Calculations on monoclinic Sn5Cu6 with BLYP yield a bulk modulus of 60 GPa. As measured, it has a bulk modulus of 84.4 GPa (ultrasonic pulse-echo).
With r²SCAN+D4, Reuss's bound, as under hydrostatic pressure, we obtain for GdFe3(BO3)4 (R32) a bulk modulus of 174 GPa.
Calculations on rock-salt NaCl with PBE yield a bulk modulus of 24 GPa. Experimentally, it has a bulk modulus of 25 GPa (cubic, polycrystal, 293 K).
Calculations on chalcopyrite GaCuTe2 (I-42d, tetragonal) with MS2 yield a bulk modulus of 56 GPa. Experiment gives it a bulk modulus of 51.5 GPa (from speeds of sound).
Calculations on NaClO3 (P213, cubic) with revPBE+D3 yield a bulk modulus of 27 GPa. As measured, it has a bulk modulus of 24.6 GPa (isothermal).
With HSEsol, we obtain for rhombohedral FeBiO3 a bulk modulus of 117 GPa. Experimentally, it has a bulk modulus of 100 GPa (powder, synchrotron XRD in a diamond anvil cell at room temperature).
With MS2, we obtain for Al2Co3Si3O12 (Ia-3d, cubic) a bulk modulus of 185 GPa.
Calculations on cubic AlP with r²SCAN+D4 yield a bulk modulus of 92 GPa. Measurements on AlP (F-43m) find a bulk modulus of 95 GPa.
With HSE06+D3, we obtain for alunite (KAl3S2O14H6) a bulk modulus of 70 GPa.
With vdW-DF-cx, Reuss's bound, as under hydrostatic pressure, we obtain for CuSe3Br (Pmna, orthorhombic) a bulk modulus of 18 GPa.
With RPA, we obtain for xenotime HoPO4 (at the r²SCAN equilibrium geometry) (remark: Reuss's bound; only a stand-in for this quantity) a bulk modulus of 157 GPa. When HoPO4 (I41/amd) is measured, the bulk modulus is 152 GPa (zircon, single crystal, 300 K, high-pressure single-crystal XRD).
Calculations on beryl (Al2Be3Si6O18) with revPBE+D3 yield a bulk modulus of 172 GPa. As measured, it has a bulk modulus of 181 GPa (beryl, 298 K, adiabatic, Voigt-Reuss-Hill average).
Calculations on O'3-NiNaO2 (C2/m, monoclinic) with vdW-DF2 yield a bulk modulus of 102 GPa. In the lab, NiNaO2 (C2/m) shows a bulk modulus of 119.6 GPa (monoclinic Jahn-Teller distorted layered, 290 K, high-pressure neutron powder diffraction).
Calculations on rock-salt LaTe (Fm-3m) with HSE06+D3 yield a bulk modulus of 69 GPa. In experiments on it, the bulk modulus is 60.6 GPa.
With rVV10, we obtain for Ni2SiO4 (Fd-3m, cubic) a bulk modulus of 200 GPa. Measurements on it find a bulk modulus of 226 GPa (spinel, single crystal, 298 K, adiabatic).
Calculations on perovskite ScSmO3 with PBE0 yield a bulk modulus of 177 GPa.